Calculated properties

compound; symmetry; system; functional; mean atomic volume [A^3/atom]; measured
GaInSe₂; #164; (0001) plane strained biaxially by -2.4%; PBE+D3(BJ); 26; -
AlGaIn₂P₄; #160; -; PBEsol; 23; -
Nb₅Ta₂TiC₄; #156; -; SevenNet-l3i5 (machine-learned potential); 14; -
ZrO2; Pca21; -; r2SCAN; 11; volume = 11.28 Å³/atom (diffraction)